r²SCAN gives Co substituting for Cr in CrMnPd6 (P4/mmm) (1 in 4) an a of 3.889 angstrom, a c lattice constant of 7.793 angstrom, a mean distance between the dopant and its 12 nearest neighbours of 2.728 angstrom and a relative change in mean atomic volume of -0.394 %.
r²SCAN predicts that RuMoWV (#216) has an a of 6.157 angstrom.
r²SCAN predicts that Hg$_{Ag}$ in PtInAgO$_4$ (#74) (site fraction 1/4) has an a of 6.301 angstrom, a b-axis length of 6.615 angstrom, a c lattice constant of 9.156 angstrom, a mean distance between the dopant and its 4 nearest neighbours of 2.306 angstrom and a relative change in mean atomic volume of 1.026 %.
HSE predicts that Ga$_2$SSe$_2$ (#109) has an a of 7.022 angstrom and a c lattice constant of 11.36 angstrom.
r²SCAN predicts that Al$_{Pt}$ in PtTa$_3$ (#223) (site fraction 1/8) has an a of 5.163 angstrom, a mean distance between the dopant and its 12 nearest neighbours of 2.846 angstrom and a relative change in mean atomic volume of -0.009 %.
r²SCAN gives Nb$_3$Si$_5$C$_8$ (#156) an a of 3.182 angstrom and a c lattice constant of 21.60 angstrom.
r²SCAN predicts that Hg$_2$CdSeTe$_2$ (#5) has an a of 7.713 angstrom, a b-axis length of 4.756 angstrom and a c lattice constant of 10.32 angstrom.
r2SCAN+D3(BJ) gives ordered In$_{0.75}$Ga$_{0.25}$Te$_{0.25}$Se$_{0.75}$ (#31) an a of 4.019 angstrom, a b-axis length of 6.982 angstrom and a c lattice constant of 17.13 angstrom.
r²SCAN predicts that YCoSb2 (P4/nmm) has an a of 4.334 angstrom, a c lattice constant of 9.476 angstrom, a ρ of 7.301 g/cm3, a nearest-neighbor distance averaged over all atoms of 2.810 angstrom and a separation of the closest pair of atoms of 2.530 angstrom.
r²SCAN predicts that Cr$_{B}$ in cubic boron arsenide (#216) (site fraction 1/27) has an a of 4.820 angstrom, a mean distance between the dopant and its 4 nearest neighbours of 2.300 angstrom and a relative change in mean atomic volume of 2.274 %.
r²SCAN gives W$_7$Ta (#200) an a of 5.081 angstrom.
r²SCAN gives Ga$_8$Pd$_{15}$CoSc$_4$Mg$_4$ (#44) an a of 8.908 angstrom, a b-axis length of 8.911 angstrom and a c lattice constant of 12.35 angstrom.
r²SCAN gives MgHg2Zn5S8 (P3m1) an a of 3.910 angstrom and a c lattice constant of 25.90 angstrom.
HSE06+D3 predicts that Bi$_2$Te$_3$ (bismuth telluride) (#160) has an a of 4.360 angstrom, a c lattice constant of 31.95 angstrom, a ρ of 7.585 g/cm3, a nearest-neighbor distance averaged over all atoms of 3.083 angstrom and a mean interlayer d-spacing of 10.65 angstrom. Experiment gives Bi2Te3 (tellurobismuthite, Bi2Te2S type, R-3m) a density of 7.862 g/cm³ (298 K, X-ray diffraction).
r2SCAN+D3(BJ) gives N$_{S}$ (site 1 of 4) in SnMo$_2$WS$_8$ (#187) (site fraction 1/24) an a of 3.261 angstrom, a c lattice constant of 24.52 angstrom, a mean distance between the dopant and its 3 nearest neighbours of 2.022 angstrom and a relative change in mean atomic volume of -0.841 %.
r²SCAN predicts that LaRh2P2 (Fmmm) has an a of 5.940 angstrom, a b-axis length of 5.943 angstrom and a c lattice constant of 19.26 angstrom.
r²SCAN gives Mn$_3$Cr$_2$V (#123) an a of 2.814 angstrom, a c lattice constant of 8.439 angstrom, a ρ of 7.944 g/cm3, a nearest-neighbor distance averaged over all atoms of 2.432 angstrom and a separation of the closest pair of atoms of 2.427 angstrom.
r²SCAN predicts that ordered Hf$_{0.125}$Zr$_{0.375}$Ti$_{0.5}$N (#160) has an a of 3.122 angstrom and a c lattice constant of 61.02 angstrom.
GGA-PBEsol predicts that AlCo$_2$RuC (#123) has an a of 3.703 angstrom and a c lattice constant of 3.956 angstrom.
rVV10 gives Pt$_3$VTe$_8$ (#164) an a of 4.081 angstrom and a c lattice constant of 22.36 angstrom.
r²SCAN gives Ag3SnSe4 (Fmm2) an a of 8.482 angstrom, a b-axis length of 8.487 angstrom, a c lattice constant of 12.09 angstrom, a ρ of 5.788 g/cm3, a nearest-neighbor distance averaged over all atoms of 2.585 angstrom and an avg. distance from Sn to its 4 NNs of 2.566 angstrom.
HSE gives ScNaS$_2$ (#166) an a of 3.755 angstrom, a c lattice constant of 19.77 angstrom, a ρ of 2.724 g/cm3, a nearest-neighbor distance averaged over all atoms of 2.661 angstrom and a separation of the closest pair of atoms of 2.593 angstrom. Experimentally, it has a = 3.751 Å (powder diffraction).
r²SCAN gives Mn$_{Mg}$ in monoclinic magnesium tungstate (site fraction 1/4) an a of 4.707 angstrom, a b-axis length of 5.702 angstrom, a c lattice constant of 4.940 angstrom, a mean distance between the dopant and its 6 nearest neighbours of 2.131 angstrom and a relative change in mean atomic volume of 1.084 %.
r²SCAN gives Ta2MoFe (Fm-3m) an a of 6.265 angstrom, a ρ of 13.88 g/cm3, a nearest-neighbor distance averaged over all atoms of 2.713 angstrom and a separation of the closest pair of atoms of 2.713 angstrom.